Q: What does HSE06 give for a film with its surfaces parallel to the (11-20) planes of FrZnBi (approx. thickness 9 Å, P instead of the outermost Bi)?
A: The calculated Eg^dir is 1.514 eV.

Task: estimate the HSE06 result for the Cd2Zn2Se3Te(11-20) surface (R3m) (t_film = 4.2 Å).
Answer: calculated Eg^dir 2.905 eV

Task: estimate the HISS result for the NH4At(110) surface (P-43m) (t_film = 6.2 Å).
Answer: calculated Eg^dir 3.698 eV

Q: What does GW (G0W0@r2SCAN) give for LiInI4O12 (P-1)?
A: The calculated Eg^dir is 5.293 eV.
In experiments on it, the band gap is 4.27 eV (optical diffuse reflectance).

Task: estimate the LDA result for the Sr2Ti2Bi2OF2(100) surface (I4/mmm) (t_film = 4.1 Å) (remark: doubtful: the gap is so narrow that the bands may be crossed or inverted).
Answer: calculated Eg^dir 0.296 eV

Q: What does HSE06 give for the Cs2CdAsH(100) surface (P21/m) (t_film = 14.5 Å)?
A: The calculated Eg^dir is 1.693 eV.

Q: What does r2SCAN give for the Sr2NbN3(001) surface (C2/c) (t_film = 6.2 Å)?
A: The calculated Eg^dir is 1.896 eV.

Q: What does HSE06 give for the (11-20) surface of NaN3 (R-3m) (10.9 Å film)?
A: The calculated Eg^dir is 5.240 eV.